| Compound | Symmetry | System | Functional | Remark | Result | measured |
|---|---|---|---|---|---|---|
| fcc Ir | Fm-3m | - | WC | - | average DOS within approximately ±0.2 eV of the Fermi level 0.903 states/eV per atom; average vF 8.002 10⁵ m/s; G_Hill 237.6 GPa; modulus of elasticity (Hill average) 589.7 GPa; C11 630.1 GPa; C12 254.5 GPa | shear modulus 214 GPa, Young's modulus 524 GPa (annealed), C11 580 GPa (single crystal, 300 K), C12 242 GPa (fcc, 298 K) |
| B2 AlRu | Pm-3m, No. 221 | - | PBE | - | average DOS within approximately ±0.2 eV of the Fermi level 0.814 states/eV per atom; average vF 5.436 10⁵ m/s | - |
| Ru2Co3Ni5 | P-6m2, No. 187 | lattice fixed to that of Ru2Co3Cu5 | PBE | - | average DOS within approximately ±0.2 eV of the Fermi level 1.619 states/eV per atom; spin polarization near the Fermi level -53.29 %; maximum spin magnetic moment on a single atom 1.588 μ_B | - |
| Ta2SiGe | Immm, No. 71 | - | PBE | - | average DOS within approximately ±0.2 eV of the Fermi level 0.474 states/eV per atom; average vF 6.661 10⁵ m/s | - |
| FeSe | - | two-dimensional crystal | WC | doubtful | average DOS within approximately ±0.2 eV of the Fermi level 0.679 states/eV per atom | - |
| InBSb2 | R3m, No. 160 | - | LDA | - | average DOS within approximately ±0.2 eV of the Fermi level 0.196 states/eV per atom; average vF 4.734 10⁵ m/s | - |
| Fe5Co2Pd2Ni | Amm2, No. 38 | uniaxially strained by +2% along [100], zero transverse strain | PBEsol | - | average DOS within approximately ±0.2 eV of the Fermi level 0.876 states/eV per atom; spin polarization near the Fermi level -65.94 %; maximum spin magnetic moment on a single atom 2.826 μ_B; strain energy 3.923 meV per atom; applied uniaxial stress (σ > 0 for tension) 5.081 GPa | - |
| rock-salt ZrC | Fm-3m | - | optB88-vdW | - | average DOS within approximately ±0.2 eV of the Fermi level 0.152 states/eV per atom; average vF 5.578 10⁵ m/s | - |
| BaLaAl8 | Cmmm | - | AM05 | doubtful | average DOS within approximately ±0.2 eV of the Fermi level 0.394 states/eV per atom | - |
| AuCd | P-6m2, No. 187 | - | r2SCAN | - | average DOS within approximately ±0.2 eV of the Fermi level 0.292 states/eV per atom; G_Hill 18.04 GPa; modulus of elasticity (Hill average) 50.54 GPa; C11 85.99 GPa; C12 71.30 GPa; C13 100.0 GPa | - |
| FeRhPtAl | Pmmm | - | optB88-vdW | - | average DOS within approximately ±0.2 eV of the Fermi level 0.802 states/eV per atom; average vF 2.792 10⁵ m/s; spin polarization near the Fermi level -73.81 %; maximum spin magnetic moment on a single atom 3.020 μ_B | - |
| IrCo | P6_3/mmc, No. 194 | +3.6% equibiaxial strain in (0001) | rSCAN | not the ground state; doubtful: the k-mesh, or the interpolation on it, may be too coarse | average DOS within approximately ±0.2 eV of the Fermi level 0.831 states/eV per atom; average vF 3.864 10⁵ m/s; spin polarization near the Fermi level -55.25 % | - |